Computed values

Compound	Space group	Case	Theory	Remark	Result	experimental value
Ga2PAs	R3	Hg substituting for Ga (site 3 of 4), 6.25% Hg	hybrid DFT (HSE06)	-	calculated gap between filled and empty levels 0.000 eV	-
Ba4 La1 O5	I4	-	WC	doubtful: it includes the strain energy of another functional's geometry	formation energy -2.81 eV/atom	-
Nb5 Si3	Fmmm	Au atom occupying a Nb lattice site (11-fold site), 1 out of 20	DFT (PBEsol)	-	density of states within about 0.4 eV of the Fermi level 0.429 states/eV per atom	-
I1 Na1 O4 (001) surface	C2/c	slab thickness = 8.8 Å	DFT (PBEsol)	-	surface energy 0.19 J/m2	-
W4Ir5Zn	P4/mmm	-	BEEF-vdW	doubtful: it includes the strain energy of another functional's geometry	formation energy -0.27 eV/atom	-
ordered W0.5Mo0.5S1.5Se0.5	-	neutral S vacancy (site 3 of 3) in a sheet, cell size N_atoms = 36	DFT (r2SCAN)	doubtful	ionization energy 5.92 eV	-
Hf4TiN5	I4/m	(110) surface, 19.9 Å film	DFT (r2SCAN)	-	density of states within about 0.2 eV of the Fermi level 0.406 states/eV per atom	-
S	P3221	-	PET-OMAD-S+D3(BJ) (machine-learned potential)	doubtful: it relaxed to a cell whose proportions differ from the given one's by over 8%	volume 20.3 Å³/atom	S (Fddd): volume = 25.76 Å³/atom (298 K, diffraction)